formula & space group & case & method & result & measured \\
\hline
scheelite-type ScVO$_{4}$ & - & - & r²SCANh & calculated E$_{g}$ (direct) 3.725 eV & ScVO4 (I41/amd): optical gap 3.49 eV (77 K, lowest band of the luminescence excitation spectrum) \\
RbNaTeCl$_{6}$ & P312 & cell parameters taken from RbNaTeBr$_{6}$ & DFT (PBEsol) & calculated E$_{g}$ (direct) 3.183 eV & - \\
Sb$_{2}$S$_{3}$ & P$\bar{1}$ & - & r²SCAN+D3(BJ) & calculated bandgap energy 1.83 eV & Sb2S3 (antimonite, Pnma): band gap 1.7 eV \\
SrCa$_{2}$Sb$_{2}$ & P$\bar{3}$m1 & - & DFT (r2SCAN) & volumetric mass density 3.742 g/cm³; average nearest-neighbor distance 3.188 Å; unit-cell parameter a 5.132 Å; cell length c 8.003 Å; mean distance between the antimony site and the 7 closest atoms 3.306 Å & - \\
Ca2Sn3PbTe6 & C2 & - & DFT (r2SCAN) & E$_{form}$ -0.83 eV per atom & - \\
TaNb2W3 & P4/mmm & - & MACE-MPA-0 (machine-learned potential) & V/N 17.1 Å3/atom & - \\
InNbO$_{4}$ & Cmcm & - & DFT-LDA & V/N 14.1 Å3/atom & InNbO4 (P2/c): volume 11.96 Å³/atom (diffraction) \\
Ca4S3Se & Pm-3m & - & DFT (PBEsol) & lowest zone-centre optic mode frequency (negative when imaginary) 98.16 cm^-1; lattice thermal conductivity (κ$_{xx}$ + κ$_{yy}$ + κ$_{zz}$)/3 at 300 K 14.22 W/m-K; directionally averaged lattice thermal conductivity at 300 K without isotope scattering 14.86 W/m-K & - \\